{"formula": "HfMn3P2", "sg": "I4mm", "xc": "PBEsol", "formation energy [eV/atom]": -0.72}
{"formula": "Ta2Se", "sg": "P4/nmm", "case": "uniaxial strain ε = +1.6% along [100]", "experimental value": "unstrained Ta2Se (P4/nmm): volume 18.67 Å³/atom (diffraction)", "xc": "r2SCAN+D3(BJ)", "volume per atom [Å³/atom]": 18.8}
{"formula": "Mg6HfO8", "sg": "Fm-3m", "xc": "PBEsol", "K0 [GPa]": 131}
{"formula": "Zn3MgSSe3", "sg": "Cm", "xc": "r²SCAN", "formation energy [eV/atom]": -1.03}
{"formula": "Rh5CoMoGe", "sg": "Pmmm", "xc": "HSEsol", "volume per atom [Å³/atom]": 13.0}
{"formula": "ReRh2", "sg": "Cmcm", "case": "at 7.5 GPa", "xc": "r²SCAN", "lowest q = 0 optical phonon frequency ν_opt (minus sign if imaginary) [cm-1]": 105.6}
{"formula": "ScGaAl2N4", "sg": "P-42m", "xc": "PET-MAD-S 1.6+D3(BJ) (machine-learned potential)", "volume per atom [Å³/atom]": 11.5}
{"formula": "Cu3Hg2Zn", "sg": "P-3m1", "xc": "PBEsol", "remark": "without LO-TO splitting", "top zone-centre optical mode [cm-1]": 172}
{"formula": "CuIn3P2S2", "sg": "P-4m2", "xc": "HSE06", "calculated band gap [eV]": 1.08}
{"formula": "Ga5P4Sb", "sg": "R3m", "xc": "PET-MAD-S 1.6 (machine-learned potential)", "K0 [GPa]": 71}
{"formula": "hexagonal vanadium diboride", "xc": "PET-MAD-S 1.6 (machine-learned potential)", "remark": "without LO-TO splitting", "top zone-centre optical mode [cm-1]": 896}
{"formula": "orthorhombic SiS2", "sg": "Ibam", "case": "-1.5% uniaxial strain along [100]", "xc": "HSE06+D3", "calculated band gap [eV]": 4.02}